First-principles data

MACE-MPA-0 (machine-learned potential) predicts that cubic perovskite BaNbO3 (Pm-3m) has a shear modulus (Hill average) of 71.47 GPa, a Young's modulus (Hill average) of 186.0 GPa, an elastic constant C11 of 287.0 GPa, an elastic constant C12 of 90.88 GPa, an elastic constant C44 of 57.71 GPa and a Poisson's ratio (Hill average) of 0.302.
PET-MAD-S 1.6 (machine-learned potential) gives orthorhombic AsMg3Sb (Pmm2) a shear modulus (Hill average) of 26.88 GPa and a Young's modulus (Hill average) of 66.36 GPa.
PET-OMat-S (machine-learned potential) predicts that Pd3Ni5 (Pm) has a shear modulus (Hill average) of 54.77 GPa, a Young's modulus (Hill average) of 149.3 GPa and a Poisson's ratio (Hill average) of 0.363.
PET-OMat-S+D3(BJ) (machine-learned potential) gives tetragonal zinc indium selenide (ZnIn2Se4) (I-4) a shear modulus (Hill average) of 18.71 GPa, a Young's modulus (Hill average) of 47.48 GPa, an elastic constant C11 of 49.62 GPa, an elastic constant C12 of 28.97 GPa, an elastic constant C13 of 26.28 GPa and an elastic constant C33 of 46.30 GPa.
SevenNet-0 (machine-learned potential) gives KLaC2O6 (Pmn21) a shear modulus (Hill average) of 19.89 GPa and a Young's modulus (Hill average) of 51.35 GPa.
BLYP gives tetragonal AsLi2PZn2 (P-4m2) a shear modulus (Hill average) of 39.53 GPa, a Young's modulus (Hill average) of 93.93 GPa, an energy of mixing from LiZnAs and LiZnP in the F-43m structure of 5.228 meV/atom, a Poisson's ratio (Hill average) of 0.188, a longitudinal speed of sound in a polycrystal of 5.133 km/s and a transverse speed of sound in a polycrystal of 3.181 km/s.
SevenNet-0+D3(BJ) (machine-learned potential) gives trigonal ordered Ga0.5Al0.5N (P3m1) a shear modulus (Hill average) of 100.1 GPa, a Young's modulus (Hill average) of 256.4 GPa, an elastic constant C11 of 345.4 GPa, an elastic constant C12 of 150.8 GPa, an elastic constant C13 of 106.4 GPa and an elastic constant C33 of 338.2 GPa.
CHGNet 0.3.0 (machine-learned potential) predicts that Zn2Ni2TiSiO8 (Imm2) has a shear modulus (Hill average) of 46.67 GPa, a Young's modulus (Hill average) of 126.5 GPa, a highest zone-centre vibration of the computed cell of 716.5 cm⁻¹, an energy of mixing from Ni4TiSiO8 and Zn4TiSiO8 in the F-43m structure of -10.12 meV/atom, a Poisson's ratio (Hill average) of 0.356 and a longitudinal speed of sound in a polycrystal of 6.364 km/s.
PET-OMat-S (machine-learned potential) predicts that monoclinic Ag3Cr3SSe2Te3 (Cm) has a shear modulus (Hill average) of 20.82 GPa, a Young's modulus (Hill average) of 55.41 GPa, a highest zone-centre vibration of the computed cell of 254.2 cm⁻¹ and an energy of mixing from AgCrSeTe and AgCrSTe in the R3m structure of -2.192 meV/atom.
MACE-MPA-0+D3(BJ) (machine-learned potential) gives rhombohedral Na2NbO6Ta (R3) a shear modulus (Hill average) of 64.61 GPa, a Young's modulus (Hill average) of 165.5 GPa, an elastic constant C11 of 232.4 GPa, an elastic constant C12 of 82.01 GPa, an elastic constant C13 of 76.93 GPa and an elastic constant C33 of 199.0 GPa.
SevenNet-l3i5 (machine-learned potential) gives monoclinic AlInO3 (C2/m) a shear modulus (Hill average) of 61.31 GPa, a Young's modulus (Hill average) of 160.3 GPa, a highest zone-centre vibration of the computed cell of 766.1 cm⁻¹, a Poisson's ratio (Hill average) of 0.308, a longitudinal speed of sound in a polycrystal of 6.538 km/s and a transverse speed of sound in a polycrystal of 3.446 km/s.
MACE-MPA-0 (machine-learned potential) predicts that NbVN2 (Pmm2) has a shear modulus (Hill average) of 122.0 GPa, a Young's modulus (Hill average) of 323.2 GPa and a Poisson's ratio (Hill average) of 0.324.
DFT (PBE) gives cubic BaMgO6SrW (F-43m) a shear modulus (Hill average) of 76.67 GPa and a Young's modulus (Hill average) of 191.3 GPa.
WC predicts that NaCl-type yttrium(III) phosphide has a shear modulus (Hill average) of 62.24 GPa, a Young's modulus (Hill average) of 152.5 GPa, an elastic constant C11 of 221.9 GPa, an elastic constant C12 of 27.52 GPa, an elastic constant C44 of 45.82 GPa and a Poisson's ratio (Hill average) of 0.225.
PET-OMat-S+D3(BJ) (machine-learned potential) gives K8Ag2Au2Bi3Sb (Cm) a shear modulus (Hill average) of 8.75 GPa, a Young's modulus (Hill average) of 22.77 GPa, a highest zone-centre vibration of the computed cell of 173.5 cm⁻¹ and an energy of mixing from K4AgAuSb2 and K4AgAuBi2 in the C2/m structure of 0.797 meV/atom.
PET-MAD-S 1.6 (machine-learned potential) gives monoclinic HfSi4Ta (P21/m) a shear modulus (Hill average) of 91.34 GPa, a Young's modulus (Hill average) of 226.9 GPa and a highest zone-centre vibration of the computed cell of 449.6 cm⁻¹.
PET-OMAD-S (machine-learned potential) gives gallium monoarsenide (GaAs) a shear modulus (Hill average) of 37.50 GPa, a Young's modulus (Hill average) of 94.01 GPa, an elastic constant C11 of 96.94 GPa, an elastic constant C12 of 46.80 GPa, an elastic constant C44 of 49.13 GPa and a Poisson's ratio (Hill average) of 0.253. As measured, it has a shear modulus of 46.6 GPa, a Young's modulus of 119 GPa (single crystal), a C11 of 118.8 GPa (single crystal, 300 K), a C12 of 53.2 GPa (zincblende, single crystal, pure), a C44 of 59.4 GPa (at room temperature, on a single crystal) and a Poisson's ratio of 0.25.
PET-OMAD-S (machine-learned potential) predicts that ilmenite-type lithium metatantalate has a shear modulus (Hill average) of 33.21 GPa, a Young's modulus (Hill average) of 88.50 GPa, an elastic constant C11 of 222.8 GPa, an elastic constant C12 of 114.0 GPa, an elastic constant C13 of 23.90 GPa and an elastic constant C33 of 111.0 GPa. Experiment gives LiTaO3 (R3c) a Young's modulus of 200 GPa (approximate value). Experiment gives LiTaO3 (trigonal, R3c) a shear modulus of 92.02 GPa (298 K, Hill average of measured adiabatic single-crystal elastic constants).
MACE-MPA-0 (machine-learned potential) predicts that CdZn3S3Se (R3m) has a shear modulus (Hill average) of 25.85 GPa, a Young's modulus (Hill average) of 67.92 GPa, an elastic constant C11 of 102.0 GPa, an elastic constant C12 of 44.56 GPa, an elastic constant C13 of 35.94 GPa and an elastic constant C33 of 110.2 GPa.
PET-MAD-S 1.6+D3(BJ) (machine-learned potential) gives rhombohedral ordered In0.5Ga0.5Se (R3m) a shear modulus (Hill average) of 18.12 GPa, a Young's modulus (Hill average) of 45.63 GPa, an elastic constant C11 of 82.22 GPa, an elastic constant C12 of 23.71 GPa, an elastic constant C13 of 11.76 GPa and an elastic constant C33 of 43.07 GPa.
PET-OMAD-S+D3(BJ) (machine-learned potential) predicts that cubic ordered CdSe0.25S0.75 (P-43m) has a shear modulus (Hill average) of 14.66 GPa, a Young's modulus (Hill average) of 40.79 GPa, an energy of mixing from CdSe and CdS in the F-43m structure of 3.548 meV/atom, a Poisson's ratio (Hill average) of 0.392, a longitudinal speed of sound in a polycrystal of 3.968 km/s and a transverse speed of sound in a polycrystal of 1.674 km/s.
MACE-MPA-0 (machine-learned potential) gives rhombohedral Hf3La4O12 (R-3) a shear modulus (Hill average) of 72.62 GPa, a Young's modulus (Hill average) of 186.9 GPa, an elastic constant C11 of 289.9 GPa, an elastic constant C12 of 133.3 GPa, an elastic constant C13 of 92.24 GPa and an elastic constant C33 of 168.8 GPa.
PET-OMat-S (machine-learned potential) predicts that WRuIr2O8 (P2/m) has a shear modulus (Hill average) of 96.61 GPa, a Young's modulus (Hill average) of 257.3 GPa, a highest zone-centre vibration of the computed cell of 723.4 cm⁻¹ and an energy of mixing from WRu3O8 and WIr3O8 in the P2/m structure of -8.521 meV/atom.
DFT (PBEsol) predicts that CuAu-ordered AISe has a shear modulus (Hill average) of 14.22 GPa, a Young's modulus (Hill average) of 39.24 GPa, an elastic constant C11 of 77.94 GPa, an elastic constant C12 of 35.68 GPa, an elastic constant C13 of 48.68 GPa and an elastic constant C33 of 67.85 GPa.
SevenNet-0 (machine-learned potential) predicts that monoclinic PdPt3Si4 (P21/m) has a shear modulus (Hill average) of 28.25 GPa, a Young's modulus (Hill average) of 79.90 GPa, a Poisson's ratio (Hill average) of 0.414, a longitudinal speed of sound in a polycrystal of 4.205 km/s, a transverse speed of sound in a polycrystal of 1.611 km/s and an elastic Debye temperature of 219.0 K.
PET-OMAD-S (machine-learned potential) gives monoclinic BiSSbTe2 (Cm) a shear modulus (Hill average) of 17.00 GPa, a Young's modulus (Hill average) of 41.91 GPa, a highest zone-centre vibration of the computed cell of 226.7 cm⁻¹, a Poisson's ratio (Hill average) of 0.233, a longitudinal speed of sound in a polycrystal of 2.675 km/s and a transverse speed of sound in a polycrystal of 1.578 km/s.
PET-OMAD-S+D3(BJ) (machine-learned potential) gives orthorhombic ordered GaP0.4As0.6 (Imm2) a shear modulus (Hill average) of 40.03 GPa, a Young's modulus (Hill average) of 101.9 GPa, a Poisson's ratio (Hill average) of 0.273, a Vickers hardness (empirical estimate) of 6.044 GPa, a longitudinal speed of sound in a polycrystal of 5.042 km/s and a transverse speed of sound in a polycrystal of 2.820 km/s.
r2SCAN meta-GGA predicts that α-magnesium dihydride (P42/mnm) has a shear modulus (Hill average) of 38.47 GPa, a Young's modulus (Hill average) of 93.27 GPa, an elastic constant C11 of 77.90 GPa, an elastic constant C12 of 39.00 GPa, an elastic constant C13 of 29.83 GPa and an elastic constant C33 of 144.5 GPa.
SevenNet-0 (machine-learned potential) gives monoclinic GeLi4MgO8SiZn (Pm) a shear modulus (Hill average) of 41.36 GPa, a Young's modulus (Hill average) of 106.4 GPa, a highest zone-centre vibration of the computed cell of 861.6 cm⁻¹ and an energy of mixing from Li4Mg2SiGeO8 and Li4Zn2SiGeO8 in the Pm structure of 0.079 meV/atom.
PBE+D3 predicts that cubic perovskite MgRbF3 (Pm-3m) has a shear modulus (Hill average) of 43.47 GPa, a Young's modulus (Hill average) of 106.8 GPa, an elastic constant C11 of 114.3 GPa, an elastic constant C12 of 40.90 GPa, an elastic constant C44 of 48.65 GPa and a Poisson's ratio (Hill average) of 0.228.
PET-OMat-S (machine-learned potential) predicts that monoclinic AlAsGa5Sb5 (Cm) has a shear modulus (Hill average) of 28.51 GPa, a Young's modulus (Hill average) of 70.88 GPa, a Poisson's ratio (Hill average) of 0.243 and a Vickers hardness (empirical estimate) of 4.305 GPa.
DFT-LDA gives tetragonal O2PbSn (P4mm) a shear modulus (Hill average) of 25.35 GPa and a Young's modulus (Hill average) of 64.21 GPa.